Crystal  Space group  System  measured  Functional  Remark  Mean atomic volume [A^3/atom]
K<sub>2</sub>SBr<sub>3</sub>Cl<sub>3</sub>  No. 42  -  -  SCAN  -  27.8
dimolybdenum carbide  No. 140  -  -  PET-OMAD-S (machine-learned potential)  -  11.5
ordered Ti<sub>3</sub>Te<sub>0.5</sub>S<sub>0.5</sub>  No. 6  -  -  r²SCAN+rVV10  -  16.6
TiMnPt<sub>2</sub>  No. 123  -  -  SCAN+rVV10  doubtful  14.3
NiCo<sub>3</sub>Si<sub>8</sub>  No. 65  under biaxial strain of -0.8% in the (001) plane  -  PBEsol  -  12.5
ordered PbS<sub>0.75</sub>Te<sub>0.25</sub>  No. 12  under uniaxial strain of +1.5% in the [100] direction  -  PBEsol  -  27.6
Sr<sub>4</sub>AuCd<sub>3</sub>  No. 25  -  -  vdW-DF2  -  35.0
Hf<sub>2</sub>SnO  No. 43  P = 2 GPa  -  HSE06  -  17.9
O3 Ru1 Sb1  Pm-3m, no. 221  -  -  PBEsol  -  11.8
LiCdInSe<sub>3</sub>  No. 8  under biaxial strain of +2% in the (010) plane  -  MACE-MPA-0 (machine-learned potential)  -  28.7
Sc<sub>2</sub>CoGaGe  No. 12  under uniaxial strain of -3% in the [100] direction  -  PBEsol  -  16.5
C4O2S4  P21/c  at 1 GPa  C4O2S4 (P21/c) at ambient pressure: volume 17.27 Å³/atom (293 K, diffraction)  rVV10  -  15.6
Fe<sub>13</sub>Ni  No. 38  under biaxial strain of -0.75% in the (100) plane  -  r2SCAN  doubtful: it relaxed to a cell whose proportions differ from the given one's by over 8%  11.9
NpIr<sub>2</sub>Ge<sub>2</sub>  No. 139  -  -  LDA  -  16.9
ordered NaIn<sub>0.5</sub>Ga<sub>0.5</sub>Se<sub>2</sub>  No. 82  -  -  PBEsol  -  28.0
TaRh  No. 51  -  -  r2SCAN  -  15.6